In the lab, ZrO2 (tetragonal, P42/nmc) shows a smallest direct gap of 5.87 eV (film, nanostructure, 5 nm layers in Al2O3 nanolaminate, Al2O3 absorption subtracted, optical transmission and reflection). Within r2SCAN meta-GGA, tetragonal ZrO₂ (at 3 GPa) is found to have a calculated smallest direct gap of 4.727 eV. Within GW (G0W0@PBE), Sc2GaN3 [P-3m1] is found to have a calculated band gap of 1.9 eV. PbCd2Te3 [Imm2] was studied in SevenNet-l3i5 (machine-learned potential), where its lowest optical phonon at the zone centre (negative if imaginary) equals 13.84 cm⁻¹. Within PET-OMat-S (machine-learned potential), tetragonal Y₂CH₂ [I4̄m2] is found to have a volume of 22 Å³ per atom. Within PET-MAD-S 1.6+D3(BJ) (machine-learned potential), SnSSe [P-3m1] (+1.5% biaxial strain in the (0001) plane) is found to have a volume of 25 Å³ per atom. Within MACE-MPA-0 (machine-learned potential), orthorhombic MgTeO₄ [Cmcm] is found to have a shear modulus (Hill average) of 33.93 GPa, a Young's modulus (Hill average) of 83.88 GPa, a Poisson's ratio (Hill average) of 0.236, a longitudinal speed of sound in a polycrystal of 4.755 km/s, a transverse speed of sound in a polycrystal of 2.795 km/s and an elastic Debye temperature of 384.9 K. tetragonal Ti₃Ta₂Al₁₁ [P4mm] (+3.6% uniaxial strain along [100], other dimensions held) was studied in PET-OMAD-S (machine-learned potential), where its energy relative to the unstrained cell equals 10.97 meV/atom and its uniaxial stress, positive in tension equals 6.011 GPa. Within rigid-ion Morse (force field), orthorhombic SnSiO₄ [Cmmm] (remark: without LO-TO splitting) is found to have a highest zone-center phonon frequency of 939 cm⁻¹. cubic Nb [Im3̄m] was studied in r2SCAN meta-GGA, where its density of states within about 0.2 eV of the Fermi level equals 1.449 states/eV per atom and its mean Fermi velocity equals 5.867 10⁵ m/s. Experimentally, unstrained CuNbO3 (C2/m) has a volume of 13.54 Å³/atom (diffraction). rhombohedral CuNbO₃ [R3̄c] (-2.4% uniaxial strain along [1-100]) was studied in PET-OMat-S (machine-learned potential), where its volume equals 11 Å³ per atom. A 2D sheet of PbPtSe₄ (on the lattice of SnPtSe4) was studied in DFT (PBE) (remark: doubtful: the gap is so narrow that the bands may be crossed or inverted), where its calculated smallest direct gap equals 0.405 eV. rhombohedral Li₂TaNbO₆ [R3] (+2.4% biaxial strain in the (0001) plane, other dimensions held) was studied in LAK, where its calculated band gap equals 4.0 eV. A 2D sheet of H₂ZnO₂ was studied in DFT (PBEsol) (remark: without LO-TO splitting), where its highest zone-center phonon frequency equals 3782 cm⁻¹. Within MACE-MPA-0 (machine-learned potential), cubic VFe₃N [Pm3̄m] is found to have a shear modulus (Hill average) of 95.46 GPa, a Young's modulus (Hill average) of 247.4 GPa, an elastic constant C11 of 345.1 GPa, an elastic constant C12 of 130.3 GPa and an elastic constant C44 of 88.25 GPa. TiCoZn2 [P4/mmm] was studied in DFT (PBE), where its density of states within about 0.2 eV of the Fermi level equals 0.901 states/eV per atom and its mean Fermi velocity equals 2.982 10⁵ m/s. tetragonal Sr₂TiRuO₆ [I4/m] (+1.6% biaxial strain in the (001) plane) was studied in MACE-MPA-0 (machine-learned potential), where its volume equals 13 Å³ per atom.